DFT results

FeCo8 (I4/mmm); EAM (force field); volume 11.2 Å3/atom
Li7Au2 intermetallic (P-31m); r2SCAN; average DOS within approximately ±0.2 eV of the Fermi level 0.312 states/eV per atom
platinum selenide (Pt2Se3) (R-3m); r2SCAN-L; average DOS within approximately ±0.2 eV of the Fermi level 0.259 states/eV per atom
strontium barium telluride (SrBa2Te3) (P-3m1); optB88-vdW; volume 41.4 Å3/atom
Ga2B2N3P (R3m); rev-vdW-DF2; average DOS within approximately ±0.2 eV of the Fermi level 0.173 states/eV per atom
ordered RbTe0.75Se0.25 (Pm), +3% biaxial strain in the (001) plane, other dimensions held; M08-HX; calculated minimum vertical band gap 3.958 eV
ordered Zr0.5Ti0.5O2 (Pmmm), -1.2% uniaxial strain along [010]; SevenNet-l3i5 (machine-learned potential); volume 12.0 Å3/atom
tantalum silver aluminum germanide (TaAg2Al2Ge) (I4/mmm); PBEsol; average DOS within approximately ±0.4 eV of the Fermi level 0.394 states/eV per atom
Rh6IrPt intermetallic (P4/mmm); PBEsol+DMFT; calculated band gap 0.00 eV
palladium platinum carbide (Pd2PtC2) (C2), -3% biaxial strain in the (010) plane; r2SCAN; volume 12.3 Å3/atom
PtB (I4/mmm), +3.6% shear strain between [110] and [001]; r2SCAN-L; calculated band gap 0.00 eV
ZrPd2Ga intermetallic (P6_3/mmc); HSE06 (remark: doubtful: it includes the strain energy of another functional's geometry); formation energy per atom -0.91 eV/atom
calcium strontium niobium oxide (Ca3SrNb2O9) (P-3m1); HSE06 (remark: doubtful: it includes the strain energy of another functional's geometry); formation energy per atom -2.87 eV/atom
tantalum boride (Ta3B2) (P4/mbm); rSCAN; average DOS within approximately ±0.2 eV of the Fermi level 0.240 states/eV per atom
C7H8S (P2_1); r2SCAN+D4; hole effective mass (harmonic mean over directions) 5.220 m_e
lithium bismuth oxide (LiBiO2) (P2_1/m); HSE06+D3; volume 14.3 Å3/atom [measured: LiBiO2 (Ibam): volume = 14.51 Å³/atom (diffraction)]
ordered Ta0.5Nb0.5Mo7 (Cmmm); MACE-MPA-0 (machine-learned potential); bulk modulus B0 305 GPa
Ru2CoPt4Cu intermetallic (P4/mmm), -1% biaxial strain in the (001) plane; PBEsol (remark: doubtful); MCA energy (positive for easy-axis anisotropy) -0.150 meV/atom
C18H8N4O2 (P21/c), at 1 GPa; MACE-MPA-0+D3(BJ) (machine-learned potential) (remark: doubtful: it relaxed to a cell whose proportions differ from the given one's by over 8%); lowest q = 0 optical phonon frequency ν_opt (minus sign if imaginary) 32.60 cm^-1
niobium molybdenum telluride (Nb2MoTe6) (C2/m), -0.5% biaxial strain in the (100) plane; r2SCAN+D3(BJ); volume 26.5 Å3/atom
Fe4CoTl5 intermetallic (P4/mmm); N12; volume 16.7 Å3/atom
Bi1 Fe2 N1 P1 Sr2 (Cm); PET-OMat-S (machine-learned potential); lowest q = 0 optical phonon frequency ν_opt (minus sign if imaginary) 73.19 cm^-1
hafnium aluminum carbide (Hf4AlC3) (P6_3/mmc), -1% biaxial strain in the (11-20) plane; PBEsol; volume 14.2 Å3/atom
InBAl2N4 (P3m1); PBEsol (remark: doubtful); orientationally averaged electronic relative permittivity εr,∞ 5.957; long-wavelength index of refraction (isotropic average) 2.441